Calculated properties

TaSbO (P21/c) by MACE-MPA-0 (machine-learned potential) → mean atomic volume 18.2 A^3/atom
ordered W0.5Mo0.5Te2 (P-3m1), +2% uniaxial strain along [0001] by HSE06@PBE → calculated smallest direct gap 1.479 eV
Ag7In5 (Imm2) by PET-OMat-S (machine-learned potential) → Voigt–Reuss–Hill shear modulus 9.09 GPa, Hill-averaged Young's modulus 26.03 GPa, Poisson's ratio from the Hill-averaged bulk and shear moduli 0.432, polycrystalline longitudinal sound velocity 2.907 km s⁻¹, polycrystalline shear wave velocity 1.005 km s⁻¹, Debye temperature derived from elastic moduli 124.4 K
CdHgSe2 (P-4m2) by PET-OMat-S (machine-learned potential) → lowest ω_opt(Γ) (< 0 if imaginary) 26.68 cm⁻¹
lithium oxide (Pn-3m) by GW (G0W0 from LDA) → calculated Eg 4.75 eV [lab value: Li2O (Fm-3m): band gap 8.0 eV]
ordered LiCl0.75Br0.25 (C2/m), +1.2% biaxial strain in the (010) plane by r2SCAN → effective mass of electrons 0.47 m0
VNbO4, nanosheet by PBEsol (remark: doubtful: it includes the strain energy of another functional's geometry) → E_f -2.23 eV per atom
cubic CsO4Cl, +0.5% uniaxial strain along [110] by MACE-MPA-0+D3(BJ) (machine-learned potential) → energy relative to the unstrained structure 0.018 meV/atom, σ_uniaxial (tensile > 0) 0.060 GPa
Ti2MnFe (P4/mmm), +2.25% biaxial strain in the (001) plane, other dimensions held by PBE → DOS within ~0.2 eV of EF 0.629 states/eV per atom, average Fermi velocity 3.811 10⁵ m/s, spin polarisation near the Fermi level -53.41 %, largest atomic spin magnetic moment 0.846 Bohr magnetons, energy relative to the unstrained structure 17.44 meV/atom, mean in-plane stress (negative in compression) 9.002 GPa
ordered Mg3Sb1.5As0.5 (R-3m) by MACE-MPA-0 (machine-learned potential) → E_f -0.32 eV per atom
Sc2In3Ga3O12 (R3) by MACE-MPA-0 (machine-learned potential) → bulk modulus B0 160 GPa
L10 titanium aluminide by PET-OMat-S (machine-learned potential) → mean atomic volume 16.2 A^3/atom
PbMgSe2 (R-3m), at 1 GPa by r2SCAN → a-axis lattice constant 4.072 Å, cell parameter along the c axis 20.46 Å, mass density 6.601 g/cc, average nearest-neighbor distance 2.841 Å, mean distance d_avg of the 6 nearest atoms from the Mg site 2.770 Å
CdZnSSe (Cm), +3% biaxial strain in the (010) plane, other dimensions held by PBE → reciprocal of the direction-averaged inverse hole effective mass 0.265 m0, energy relative to the unstrained structure 15.57 meV/atom, mean in-plane stress (negative in compression) 3.381 GPa
cubic rubidium sulfide, at 1 GPa by PBEsol → mean atomic volume 35.9 A^3/atom [lab value: Rb2S (Fm-3m) at ambient pressure: volume 37.31 Å³/atom (diffraction)]
SnGeTe2 (Pmn21), -2.25% biaxial strain in the (010) plane by PBE (remark: doubtful) → DOS within ~0.2 eV of EF 0.059 states/eV per atom
Sn2Pb7Si (R3m) by PBE → mean atomic volume 39.9 A^3/atom
SnGeS2 (P4/mmm) by PET-OMAD-S (machine-learned potential) → mean atomic volume 21.4 A^3/atom
GaC6 (P6/mmm) by PBE → E_f 0.11 eV per atom
vanadium dioxide (I4/mmm) by PBEsol → DOS within ~0.4 eV of EF 0.480 states/eV per atom, spin polarisation near the Fermi level 52.46 %, largest atomic spin magnetic moment 0.709 Bohr magnetons
ordered TiS0.5Se1.5, nanosheet, on the lattice of Sn2SSe3 by HSE06 → calculated Eg 1.50 eV
gadolinium oxide (P-4m2) by PBEsol → E_f -3.33 eV per atom [lab value: Gd2O3 (Ia-3): formation enthalpy -434 kcal/mol, or -3.764 eV/atom (298 K)]
HfZrSe2Te2, nanosheet, +1.5% uniaxial strain along a shortest lattice vector by PBEsol (remark: doubtful) → DOS within ~0.2 eV of EF 0.127 states/eV per atom
MgAgZnSn (F-43m) by LAK (remark: doubtful: it includes the strain energy of another functional's geometry) → E_f 0.22 eV per atom